compound & symmetry & experiment & theory & cell volume per atom [A^3/atom] \\
\hline
wurtz-stannite Li$_{2}$CdSiS$_{4}$ & - & - & r2SCAN+rVV10 & 20 \\
dinickel silicide (Ni$_{2}$Si) & Fm$\bar{3}$m, #225 & Ni2Si (P63/mmc): volume 10.51 Å³/atom (diffraction) & r²SCAN & 12 \\